Calculated properties

compound	space group	theory	bulk modulus by the RPA [GPa]	measured
galena (PbS)	Fm-3m	the RPA on the bulk modulus (on r²SCAN's orbitals)	64	bulk modulus 62.2 GPa (galena, single crystal, 298 K, from single-crystal elastic constants)
NbNiSi	Pnma	the RPA on the bulk modulus (on r²SCAN's orbitals)	208	-
TaNbPd	P4/nmm	the RPA on the bulk modulus (on r²SCAN's orbitals)	208	-
TaReC	P4/nmm	the RPA on the bulk modulus (on r²SCAN's orbitals)	345	-
PtN2	Pa-3	the RPA on the bulk modulus (on r²SCAN's orbitals)	327	bulk modulus 372 GPa (X-ray equation of state)
ordered Hg0.5Cd0.5O	Pnnm	the RPA on the bulk modulus (on r²SCAN's orbitals)	70	-
rock-salt ThGe	-	the RPA on the bulk modulus (on r²SCAN's orbitals)	97	-
Ba5YO6	C2/m	the RPA on the bulk modulus (on r²SCAN's orbitals)	84	-
SrCaSn	Pnma	the RPA on the bulk modulus (on r²SCAN's orbitals)	34	-
MgW2N4	R-3m	the RPA on the bulk modulus (on r²SCAN's orbitals)	305	-
Nb6BiSb	Pm-3	the RPA on the bulk modulus (on r²SCAN's orbitals)	175	-
Pa2GeS	P4/mmm	the RPA on the bulk modulus (on r²SCAN's orbitals)	136	-
MoAl5	P6322	the RPA on the bulk modulus (on r²SCAN's orbitals)	116	-
Sr2HfS3	P63/mmc	the RPA on the bulk modulus (on r²SCAN's orbitals)	81	-
TaOsSi	Pnma	the RPA on the bulk modulus (on r²SCAN's orbitals)	293	-
Hf3ZnC2	P63/mmc	the RPA on the bulk modulus (on r²SCAN's orbitals)	153	-